How well do first-principles methods describe 3R-TaSe2 (R3m)?

Density: calculated: optB86b-vdW 8.53 g/cm³; PBE+D3(BJ) 8.836 g/cm³; rev-vdW-DF2 8.53 g/cm³; r2SCAN+D4 8.27 g/cm³; r2SCAN+rVV10 8.39 g/cm³; r2SCAN+D3(BJ) 8.497 g/cm³ | expt.: 8.6 g/cm³ (3R)
Lattice constant a: calculated: PBE+D3(BJ) 3.425 Å; r2SCAN+D3(BJ) 3.447 Å | expt.: 3.437 Å (3R)
Lattice constant c: calculated: PBE+D3(BJ) 18.81 Å; r2SCAN+D3(BJ) 19.3 Å | expt.: 19.121 Å (3-layer polytype, 3 K, neutron powder diffraction); 19.21 Å (3R)
Band gap: calculated: LDA 0.00 eV; PBEsol 0.00 eV; LDA (VWN) 0.00 eV; r2SCAN 0.00 eV; vdW-DF-cx 0.00 eV; optB88-vdW 0.00 eV; r2SCAN+D3(BJ) 0.00 eV; r2SCAN+D4 0.20 eV; SCAN 0.00 eV; HISS 0.00 eV; vdW-DF3-opt2 0.00 eV; BEEF-vdW 0.00 eV; HSE06 0.45 eV; rVV10 0.00 eV | expt.: 0 eV (a metal, no gap)